DFT results

PBEsol gives tetragonal CdCu2SiS4 (No. 121) a ΔHf of -0.56 eV per atom.
PBEsol predicts that BaMoF6 (R-3m) has a ΔHf of -3.01 eV per atom.
PBEsol+U predicts that As substituting for Te (site 1 of 2) in Cu2Al2STe3 (C2) (1 in 12) has a theoretical maximum gap around the Fermi energy of 1.202 eV and a theoretical occupied-unoccupied gap of 0.000 eV.
MS1 predicts that trigonal PbMg2F6 (No. 162) (remark: doubtful: it includes the strain energy of another functional's geometry) has a ΔHf of -3.12 eV per atom.
PET-OMat-S (machine-learned potential) gives the (110) surface of USeTe (Pnma) (3.7 Å film) a surface formation energy of 0.37 J m-2.
LDA gives a neutral Si-on-Ge antisite (4-fold site) in GeSiC3 (Cm) (30-atom cell, from the pure elements) (remark: doubtful: it includes the strain energy of another functional's geometry) a defect formation enthalpy ΔHf of -0.78 eV.
r²SCAN gives a (100)-oriented surface of tetragonal BiSr4Te2Br (No. 139) (film thickness 9.9 Å) an ionization potential (IP) of 3.61 eV.
PBEsol predicts that the (110) surface of ThNiSi (I41md) (10.0 Å film) has a vacuum work function of 3.61 eV.
LDA gives a film, in (100) orientation, of Sn2AgLa2 (~8 Å thick, indexed on the ordered crystal's axes, outermost La replaced by Y) a vacuum work function of 3.47 eV.
PBEsol predicts that tetragonal yttrium digermanate has a VRH shear modulus G of 57.60 GPa, an isotropic Young's modulus in the Voigt–Reuss–Hill (VRH) scheme of 152.4 GPa, an elastic stiffness coefficient c11 of 253.6 GPa, an elastic stiffness coefficient c12 of 90.90 GPa, an elastic stiffness coefficient c13 of 84.13 GPa and an elastic stiffness coefficient c33 of 268.3 GPa.
PBEsol predicts that a neutral Fe-on-Co antisite in Fe4CoAl2 (R-3m) (28-atom cell) (remark: doubtful) has an average outward breathing displacement of the defect's nearest neighbours of 0.009 Å and a maximum atomic displacement in the host lattice of 0.012 Å.
r²SCAN predicts that silicon-site vanadium (site 5 of 5) in 15R-carborundum (substituted fraction x = 1/35) (remark: doubtful: the run may have ended in a false, metastable or unconverged electronic or spin state) has an energy of substitution of 2.22 eV.
PBEsol gives yttrium-site calcium (site 2 of 3) in tetragonal ordered Mg0.8Zn0.2Y (No. 123) (x_Ca = 10%) a N(E) within ~0.4 eV of EF of 0.985 states/eV per atom.
When AlGaCu2Te4 (alloy, I-42d) is measured, the band gap is 1.65 eV (film, optical absorption). DD-RSH-CAM predicts that tetragonal AlGaCu2Te4 (No. 82) has a theoretical maximum gap around the Fermi energy of 1.779 eV and a theoretical occupied-unoccupied gap of 1.779 eV.
PBEsol predicts that a (100)-oriented surface of orthorhombic Sn2Ge3SeTe4 (No. 44) (film thickness 8.4 Å) has an E_vac − E_CBM of 4.14 eV.
mBEEF predicts that a (10-10)-oriented surface of hexagonal Al6Zn3La2 (No. 189) (film thickness 20.1 Å) has a N(E) within ~0.2 eV of EF of 0.420 states/eV per atom.